Computed values

We ran PBE on Al₃AsPSb [P3m1] and found that its formation enthalpy is -0.4 eV/atom. We ran LAK on the hafnium tin oxide HfSnO₄ [Pmmm] and found that its hole effective mass (harmonic mean over directions) is 1.690 m₀. We ran LDA on Al₂AsB₂N₃ [Pmm2] and found that its calculated E_g (direct) is 1.201 eV. When AsO₄P [Pnma] (-2.4% equibiaxial strain in (001)) is calculated with MACE-MPA-0+D3(BJ) (machine-learned potential), the average volume per atom is 13 A^3/atom. In the lab, unstrained AsO4P (Pnma) shows a volume of 12.71 Å³/atom (diffraction).